DFT results

With DFT-HSE06, we obtain for a neutral Th-on-K antisite (site 2 of 2) in K2ThSnSe4 [P2/m] (32-atom cell) a computed largest energy gap near the Fermi level of 0.879 eV and a computed energy gap between occupied and unoccupied states of 0.000 eV. With DFT-HSE06, we obtain for S substituting for As in ordered InP0.75As0.25 [I2_12_12_1] (1/4 substitution) a computed largest energy gap near the Fermi level of 0.926 eV and a computed energy gap between occupied and unoccupied states of 0.000 eV. With DFT-r2SCAN, we obtain for a neutral vacancy on the N sublattice (next to 2 Al and 2 In) in In2GaAl2N5 [I-4m2] (simulation box of 50 atoms) a computed largest energy gap near the Fermi level of 1.880 eV and a computed energy gap between occupied and unoccupied states of 0.000 eV. Calculations on Mo substituting for Ta in NaBi2TaO6 [R3] (1/4 substitution) with DFT-PBEsol yield a computed largest energy gap near the Fermi level of 1.994 eV and a computed energy gap between occupied and unoccupied states of 0.381 eV. With DFT-HSE06, we obtain for BaSb2Al2O7 [R32] a computed largest energy gap near the Fermi level of 4.476 eV and a computed energy gap between occupied and unoccupied states of 4.476 eV. Calculations on Br substituting for O (6-fold site) in BaZrO3 (barium zirconium oxide) [I4/mcm] (1/24 substitution) with DFT-r2SCAN yield a computed largest energy gap near the Fermi level of 3.529 eV and a computed energy gap between occupied and unoccupied states of 0.000 eV. When undoped BaZrO3 (perovskite, Pm-3m) is measured, the band gap is 5.0 eV (powder, optical spectroscopy). With DD-PBE0, we obtain for Br substituting for O in Ba2OTe [P4/nmm] (1/8 substitution) a computed largest energy gap near the Fermi level of 2.128 eV, a net μ_spin per cell of 1 μ_B and a largest atomic spin magnetic moment of 0.013 μ_B. In the lab, undoped Ba2OTe (P4/nmm) shows an optical gap of 3.0 eV (approximate value). With DFT-HSE06, we obtain for ZnTa2N4 [Fd-3m] a computed largest energy gap near the Fermi level of 1.058 eV and a computed energy gap between occupied and unoccupied states of 1.058 eV. With TASK, we obtain for KBrF4 (potassium tetrafluoridobromate(III)) [I4/mcm] a computed largest energy gap near the Fermi level of 4.393 eV and a computed energy gap between occupied and unoccupied states of 4.393 eV. With DFT-HSE06, we obtain for P substituting for Se (6-fold site) in CsGaSe2 [C2] (1/16 substitution) a computed largest energy gap near the Fermi level of 1.828 eV, a computed energy gap between occupied and unoccupied states of 1.534 eV, a net μ_spin per cell of 1 μ_B and a largest atomic spin magnetic moment of 0.453 μ_B. With DFT-HSE06, we obtain for As substituting for S (site 3 of 4) in RbNbS3 [Cm] (1 in 18) (remark: doubtful) a computed largest energy gap near the Fermi level of 1.136 eV. Calculations on a sheet of NbS2Br2 with DFT-HSE06 yield a computed largest energy gap near the Fermi level of 2.643 eV and a computed energy gap between occupied and unoccupied states of 2.643 eV. Calculations on Al substituting for Zn (site 6 of 6) in ZnO (zinc monoxide) [P3m1] (1/18 substitution) with DFT-HSE06 yield a computed largest energy gap near the Fermi level of 1.869 eV and a computed energy gap between occupied and unoccupied states of 0.000 eV. Experimentally, undoped ZnO (P63mc) has a band gap of 3.37 eV (300 K). Calculations on a neutral Li interstitial in Pb4Cd3SnSe8 [Pm] (32-atom cell) with TM yield a computed largest energy gap near the Fermi level of 0.399 eV and a computed energy gap between occupied and unoccupied states of 0.000 eV. With DFT-HSE06, we obtain for Cl substituting for S (2-fold site) in In5As3S3 [Pm] (1 in 9) a computed largest energy gap near the Fermi level of 0.746 eV and a computed energy gap between occupied and unoccupied states of 0.000 eV. With DFT-HSE06, we obtain for Ba substituting for K in K2Li2ThS4 [C2/m] (1 in 8) (remark: doubtful: the k-mesh, or the interpolation on it, may be too coarse) a computed largest energy gap near the Fermi level of 2.793 eV, a net μ_spin per cell of 0.500 μ_B and a largest atomic spin magnetic moment of 0.040 μ_B.